BaSr2Ga3 (space group P-1) by r2SCAN+SOC => volume 35.9 Å³/atom
Mg2Y2ZnAu3 (space group I4mm) by HSE12s => density of states within about 0.2 eV of the Fermi level 0.404 states/eV per atom
alpha-SnS (space group Pnma), -1.5% biaxial strain in the (001) plane by DFT (LDA) => volume 22.8 Å³/atom [experimental value: unstrained SnS (Pnma): volume 24.54 Å³/atom (diffraction)]
ordered Sn$_{0.25}$Ge$_{0.5}$Si$_{0.25}$S$_{2}$ (space group P-4) by LAK (remark: doubtful: it includes the strain energy of another functional's geometry) => formation energy -0.54 eV/atom
MgPbCdCuTe$_{4}$ (space group P2/m) by LAK => theoretical band gap 0.00 eV
ordered In$_{0.5}$Al$_{0.5}$Si (space group P4/mmm) by DFT-r2SCAN => lowest optical phonon at the zone centre (negative if imaginary) 52.55 cm⁻¹
Ti6ZrMoC4 (space group R3m) by SevenNet-l3i5 (machine-learned potential) => elastic constant C44 60.55 GPa, Poisson's ratio (Hill average) 0.303, longitudinal speed of sound in a polycrystal 6.282 km/s, transverse speed of sound in a polycrystal 3.341 km/s, elastic Debye temperature 464.9 K
Ag2Au3Zn (space group P4/mmm), on the lattice of Ag2Pd3Zn by DFT-r2SCAN => density of states within about 0.2 eV of the Fermi level 0.262 states/eV per atom